Computed values

compound	symmetry	system	experimental value	method	remark	result
monoclinic Ni3RuSi8	#12	-	-	PET-OMat-S (machine-learned potential)	-	volume 13.8 Å³/atom
trigonal Mo2VCsO8	#164	+4.5% [11-20]/[0001] shear strain	-	PBEsol+U	-	net moment 0.17 μB/atom
high quartz (SiO2)	-	(11-20)-plane biaxial strain: +1%	unstrained SiO2 (P6222): volume 13.23 Å³/atom (diffraction)	LDA	-	volume 13.6 Å³/atom
tetragonal RbCs2I3	#139	-1.5% uniaxial deformation along [001]	-	PBE	without LO-TO splitting	top optical phonon 71 cm-1
Mg2ZnO3	Pmmm	at 3 GPa	-	HSE06@PBE	-	calculated band gap 4.43 eV
CsK3Cl4	R-3m	-	-	PBE	-	lattice constant a 4.623 Å; lattice constant c 45.62 Å; density 2.313 g/cm³; mean distance to the nearest neighbour 3.249 Å; shortest distance from Cl to its first shell of neighbours 3.218 Å; longest distance from Cl to its first shell of neighbours 3.463 Å
orthorhombic ordered Ga0.75Al0.25P	#25	-	-	PW91	-	volume 21.1 Å³/atom
Sc2Se2Te	-	nanosheet, in-plane strain: +1.2%, biaxial	-	r2SCAN	-	ionization energy 6.10 eV
SmSI-type HfNCl	-	(0001)-plane biaxial strain: +2.4%, cell clamped out of plane	-	PET-OMAD-S+D3(BJ) (machine-learned potential)	-	energy relative to the unstrained cell 16.14 meV/atom; mean in-plane stress, positive in tension 6.271 GPa
tetragonal Cu3Ir3Mn2	#115	external pressure of 15 GPa	-	PBEsol	-	net moment 0.77 μB/atom
rhombohedral TaC	#160	-	TaC (Fm-3m): volume 11.04 Å³/atom (diffraction)	PBE	-	volume 14.1 Å³/atom
monoclinic Ti2WTa4C7	#8	(001)-plane biaxial strain: -1.6%	-	PET-OMAD-S (machine-learned potential)	-	volume 10.4 Å³/atom